Experiment gives RbLiO (Pnma) a volume of 17.11 Å³/atom (diffraction). According to DFT-r2SCAN, RbLiO (P6₃/mmc, hexagonal) has a cell volume per atom of 15.3 Å3/atom. At the DFT-r2SCAN level, NiSi3P4 (I-42m) shows an ion-clamped dielectric constant of 15.93. According to r2SCAN+rVV10, cubic rubidium germanium iodide has a magnetization M of 0.00 μB per atom. According to DFT-r2SCAN, Ca₃Pd (Cmcm, orthorhombic) has a photon-energy span of the hyperbolic band of 0.00 eV, a chroma √(a*² + b*²) of 15, a lightness in CIE L*a*b* colour space of 85, an a* (redness/greenness) of -3, a CIELAB b* of 15 and a smallest principal value of ħω_p of 2.33 eV. According to r2SCAN+rVV10, ThScIn₂Sn₄ (P4/mmm, tetragonal) has a magnetization M of 0.00 μB per atom. According to DFT-HSE06, Ca₂SbH (Cmcm, orthorhombic) has an E_form of -0.98 eV atom⁻¹. According to DFT-HSE06, magnesium indium telluride (I4̄2m, tetragonal) has a calculated electronic band gap of 1.52 eV. Experimentally, InSe (R3m) has an electronic permittivity of 7.4 (in the basal plane). At the r2SCAN+rVV10 with independent particles and r2SCAN+rVV10's gap level, γ-InSe (R3m) shows an ion-clamped dielectric constant within the independent-particle approximation (IPA) of 8.13 and a polarization anisotropy of the absorption onset of 1.19 eV.